DFT results

Ge2CO6 (C2) | PBEsol | V/N 11.1 Å3/atom
GaAl4As5 (Imm2), -0.5% uniaxial strain along [001] | LDA | longest Al–neighbour distance in the first coordination sphere 2.443 Å | average transverse strain 0.167 %
WTaS₂Se₂, 2D slab, in-plane uniaxial ε = +1.6%, ⊥ shortest lattice translation, other dimensions kept constant | PBE+SOC (remark: doubtful) | workfunction 5.52 eV
Pb2CdSeTe2 (P3m1), at 3 GPa | LDA | cell parameter a 4.271 Å | cell parameter along the c axis 10.39 Å | volumetric mass density 8.707 g/cm^3 | nearest-neighbor distance averaged over all atoms 2.967 Å | average nearest-neighbor distance at the 6-coordinate Cd site 2.882 Å
CuAuSb (Pmm2), -0.5% (001) biaxial strain | PBEsol | cell parameter a 4.031 Å | lattice parameter b 4.189 Å | cell parameter along the c axis 6.485 Å | volumetric mass density 11.59 g/cm^3 | nearest-neighbor distance averaged over all atoms 2.673 Å | minimum first-shell distance around Au 2.624 Å
Li₄NCl (R3̄m), biaxially strained by -3% in the (0001) plane, cell otherwise fixed | GLLB-SC | conduction-band effective mass 0.47 m0
orthorhombic PbCsBr₃ | PBE | calculated bandgap 2.88 eV
Co₂Ir₂Ru (I4/mmm) | r2SCAN+rVV10 (remark: doubtful: it includes the strain energy of another functional's geometry) | enthalpy of formation 0.03 eV per atom
In₂O₃ (C2/m) | r2SCAN+D4 | calculated minimum direct band gap 1.366 eV [measured: In2O3 (Ia-3): band gap 2.6 eV]
RhAuCd4 (I422) | PBE | N(E) within ~0.2 eV of EF 0.216 states/eV per atom
NbCrPbBaO₆ (F4̄3m) | PBE | magnetic moment 0.30 μ_B/atom
cubic TiBaO₃ (Pm3̄m), +0.5% axial strain in the [110] direction | PBEsol (remark: without LO-TO splitting) | maximum zone-center phonon frequency (no LO-TO splitting) 467 cm⁻¹ [measured: unstrained TiBaO3 (P4mm): highest zone-centre phonon 515 cm⁻¹ (single crystal, Raman)]
GeSi3C4 (Cm), -2% biaxial strain in the (001) plane | PBE | V/N 11.0 Å3/atom
NbBiCl₈ (C2/m) | HSE03 | calculated minimum direct band gap 0.921 eV
Al₄Cu₂NiPt (Pmmm) | PBE | enthalpy of formation -0.50 eV per atom
Ga₂PbH₂ (P3̄m1) | PBEsol | enthalpy of formation 0.17 eV per atom
ilmenite NaSbO₃ (R3̄), -1% (0001) biaxial strain | LDA | V/N 12.6 Å3/atom [measured: unstrained NaSbO3 (R-3): volume 12.92 Å³/atom (diffraction)]
NiClI (R3m), under 4 GPa | B3LYP | largest atomic spin magnetic moment 1.445 μ_B
α-cristobalite SiO₂ (P4₁2₁2), under 6 GPa | r2SCAN+rVV10 | conduction-band effective mass 0.47 m0 [measured: SiO2 (amorphous): electron mass 0.5 m_e (film, tunnelling effective mass, thermally grown thin oxide, Fowler-Nordheim tunnelling)]
Ir4SiGe (P-6m2) | PBEsol | V/N 13.9 Å3/atom
BaHfSb2 (I4/mmm) | PBE | N(E) within ~0.2 eV of EF 0.754 states/eV per atom
SnGeBi₄Se₈ (C2/m) | GFN1-xTB (tight binding) (remark: without LO-TO splitting) | maximum zone-center phonon frequency (no LO-TO splitting) 221 cm⁻¹
θ-Al₂O₃ (C2/m) | LDA | V/N 9.3 Å3/atom [measured: volume 9.37 Å³/atom (diffraction)]
AgLaOS (P3m1), biaxially strained by +1.6% in the (0001) plane, cell otherwise fixed | HSE06@PBE | calculated bandgap 1.40 eV